Benchmark for C13H20Br2O5 (P1)

Volume. Calculations give 9.45 Å³/atom with r2SCAN+rVV10. Experiment gives 9.97 Å³/atom (173 K, diffraction).